First-principles data

Ba2PtAs2 (C2/m) by HSE06 (remark: doubtful: it includes the strain energy of another functional's geometry) => heat of formation -1.14 eV atom⁻¹
Re2SSeTe2 (P-1), two-dimensional (2D) nanosheet, 3-layer slab by HISS => calculated E_gap 1.48 eV
TaW4S8Se2 (Cm), two-dimensional (2D) nanosheet, 1-layer-thick film by r2SCAN+D3(BJ) => work function φ 5.73 eV
Ca2Ag (110) surface (Pnma), thickness t = 7.1 Å by r2SCAN+SOC => work function φ 2.97 eV
BN (boron nitride) (P-6m2), Au_B (site 1 of 2), Au doping level: 3.12% by DSH (remark: doubtful) => calculated width of the largest electronic gap close to E_F 3.199 eV; vs measured: undoped BN (P-6m2): optical gap = 6.04 eV (deep-UV cryogenic micro-photoluminescence of the exciton)
Ti4WAl2C3 (R3m), Al_W^0, 40-atom simulation cell by r2SCAN => mean radial displacement of the defect's first coordination shell (positive outward) -0.005 Å, displacement d_max of the most displaced host atom 0.041 Å
AgPS (100) surface (Pnma), thickness t = 5.9 Å by HISS => conduction band minimum below the vacuum level 4.31 eV
Ba2Au4ZnGe3 (P-4m2) by HSE06 => density of states within about 0.4 eV of the Fermi energy 0.358 states/eV per atom
WMoS2Te2 (P21/m), I_S (next to 3 W), sublattice concentration 1/8 by rev-vdW-DF2 => density of states within about 0.4 eV of the Fermi energy 0.387 states/eV per atom
HfNiSi3 (100) surface (Cmmm), thickness t = 5.8 Å by vdW-DF2 => work function φ 4.88 eV
CdZn3S4 (Pmn21), (010) surface, 13.4 Å film by LDA => conduction band minimum below the vacuum level 4.29 eV
Ta5W4 (I4/mmm), (110) surface, 20.5 Å film by HISS (remark: doubtful: it includes the strain energy of another functional's geometry) => surface energy γ 3.21 J/m^2